{"formula": "Zr₄CN₃", "sg": "I4/mmm, #139", "xc": "PET-OMat-S (machine-learned potential)", "B_0 [GPa]": 235}
{"formula": "AlSiTe", "sg": "R3̄m, #166", "case": "shear strain of +1.5% between the [11̄00] and [0001] directions", "xc": "r²SCAN+rVV10", "calculated energy band gap [eV]": 1.09}
{"formula": "MgLa2Y", "sg": "P4/mmm", "xc": "OFR2", "DOS near E_F (about ±0.2 eV) [states/eV per atom]": 1.270, "avg. Fermi velocity v_F [10⁵ m/s]": 2.788}
{"formula": "CoNiAgAl", "sg": "Pmm2, #25", "xc": "MS-B86bl", "net magnetization [μB/atom]": 0.52}
{"formula": "VSn", "sg": "I4/mmm", "xc": "PBEsol", "calculated energy band gap [eV]": 0.00}
{"formula": "Pt₃Au₂", "sg": "R3̄m, #166", "xc": "LDA", "remark": "doubtful: it includes the strain energy of another functional's geometry", "ΔH_f [eV per atom]": 0.07}
{"formula": "Co2Si", "sg": "P63/mmc", "xc": "LDA", "ΔH_f [eV per atom]": -0.52, "expt.": "Co2Si (Pnma): formation enthalpy -115 kJ/mol (298 K)"}
{"formula": "InGa4As5", "sg": "I-4", "xc": "PET-OMAD-S (machine-learned potential)", "remark": "without LO-TO splitting", "top zone-centre optical mode [cm⁻¹]": 253}
{"formula": "CsNO3", "sg": "Pmmn", "case": "-1% biaxial strain in the (100) plane", "xc": "r²SCAN", "static ε_r": 5.5, "expt.": "unstrained CsNO3 (phase not stated): static permittivity 9.4 (single crystal, along a, 298 K, at 500 kHz)"}
{"formula": "Ba₂Ag₂SeTeF₂", "sg": "P4mm, #99", "case": "(100) in-plane biaxial strain of -1.5%", "xc": "optB88-vdW", "mean atomic volume [Å3/atom]": 24.0}
{"formula": "TaCo₂B₂", "sg": "I4/mmm, #139", "case": "(110) in-plane biaxial strain of -2.25%", "xc": "PBEsol+DMFT", "largest screened d-shell local moment in the paramagnetic phase [μB]": 0.103, "largest instantaneous d-shell moment m_inst [μB]": 1.409, "quasiparticle mass enhancement": 1.189}
{"formula": "FeCo₂Al₄", "sg": "I4/mmm, #139", "xc": "MACE-MPA-0 (machine-learned potential)", "mean atomic volume [Å3/atom]": 13.0}
{"formula": "Fr₂MoCuI₆", "sg": "Fm3̄m, #225", "case": "under 0.5 GPa pressure", "xc": "PBE0", "remark": "not the ground state; without LO-TO splitting", "top zone-centre optical mode [cm⁻¹]": 175}
{"formula": "Tl₂SnPbBr₆", "sg": "R3, #146", "xc": "MS0", "average electron effective mass [m0]": 0.59}
{"formula": "HfMoSn", "sg": "I4/mmm, #139", "xc": "HSE06", "remark": "doubtful: the cell is unstable against strain in DFT", "single-crystal elastic constant C11 [GPa]": 90.99, "single-crystal elastic constant C12 [GPa]": 155.0, "single-crystal elastic constant C13 [GPa]": 106.6, "single-crystal elastic constant C33 [GPa]": 280.0, "single-crystal elastic constant C44 [GPa]": 32.28}
{"formula": "SiC", "sg": "P3m1, #156", "case": "-3% strain applied along the [112̄0] axis", "xc": "PBEsol", "remark": "without LO-TO splitting", "top zone-centre optical mode [cm⁻¹]": 935, "expt.": "unstrained SiC (3-layer polytype, F-43m): highest zone-centre phonon 795 cm⁻¹ (Raman)"}
{"formula": "YLuH₄", "sg": "P4/nmm, #129", "case": "superlattice with 2/2 periodicity", "xc": "WC", "DOS near E_F (about ±0.4 eV) [states/eV per atom]": 0.205}
{"formula": "CrSbF6", "sg": "R-3", "xc": "TM", "reciprocal of the direction-averaged inverse hole effective mass [m0]": 3.089, "highest spin moment of any atom [μB]": 2.800}
{"formula": "RbK₂LaBr₆", "sg": "R3, #146", "case": "(0001) in-plane biaxial strain of -0.5%", "xc": "N12-SX", "calculated lowest direct bandgap [eV]": 5.925}
{"formula": "Sc3InO", "sg": "Pm-3m", "xc": "r²SCAN", "DOS near E_F (about ±0.2 eV) [states/eV per atom]": 0.660, "polycrystalline shear modulus in the Voigt-Reuss-Hill approximation [GPa]": 66.27, "Young's modulus (Voigt–Reuss–Hill average) [GPa]": 164.4, "single-crystal elastic constant C11 [GPa]": 185.5, "single-crystal elastic constant C12 [GPa]": 65.62, "single-crystal elastic constant C44 [GPa]": 70.87}
{"formula": "Al₂CO", "sg": "R3̄m, #166", "xc": "GW (G0W0 from r²SCAN)", "calculated energy band gap [eV]": 2.19}
{"formula": "CrMo₃Ru₂", "sg": "R3̄m, #166", "case": "(112̄0) in-plane biaxial strain of +2.4%", "xc": "TM", "DOS near E_F (about ±0.2 eV) [states/eV per atom]": 0.719, "E_strain [meV per atom]": 23.30, "mean in-plane stress (negative in compression) [GPa]": 10.52}
{"formula": "Ag₂Ga₂S₃Se", "sg": "C2, #5", "xc": "HSE06", "mean atomic volume [Å3/atom]": 22.6}
{"formula": "Ba₂ScAsS₂O₄", "sg": "I4/mmm, #139", "xc": "vdW-DF2", "mean atomic volume [Å3/atom]": 18.3}
{"formula": "TaAgPtZn", "sg": "I-4m2", "xc": "optB86b-vdW", "mean atomic volume [Å3/atom]": 16.0}
{"formula": "CrGa₂Se₄", "sg": "P3̄m1, #164", "xc": "PBEsol", "calculated energy band gap [eV]": 0.00}
{"formula": "ZrSSe", "sg": "P2₁/m, #11", "case": "(100) in-plane biaxial strain of -0.75%", "xc": "optPBE-vdW", "mean atomic volume [Å3/atom]": 25.0}
{"formula": "TaAu", "sg": "Cmme, #67", "xc": "MACE-MPA-0 (machine-learned potential)", "ΔH_f [eV per atom]": -0.10}
{"formula": "Sc₂PdAu", "sg": "P4/mmm, #123", "xc": "r²SCAN+rVV10", "ΔH_f [eV per atom]": -0.89}
{"formula": "BaGa₃Al", "sg": "I4mm, #107", "xc": "PBEsol", "DOS near E_F (about ±0.2 eV) [states/eV per atom]": 0.298, "orientationally averaged unscreened plasma frequency [eV]": 4.702, "ω_p (basal plane) [eV]": 5.133, "Drude plasma frequency for light polarized along c [eV]": 3.690, "⟨ρλ⟩ (orientational average) [10⁻¹⁶ Ω m²]": 18.06, "ρ_0λ within the basal plane [10⁻¹⁶ Ω m²]": 15.48}
{"formula": "LaNiAl₄Ge₂", "sg": "R3̄m, #166", "case": "(0001) in-plane biaxial strain of -2%", "xc": "r²SCAN+rVV10", "mean atomic volume [Å3/atom]": 18.8}
{"formula": "RbZnP", "sg": "P6₃/mmc, #194", "xc": "PBEsol", "ΔH_f [eV per atom]": -0.42}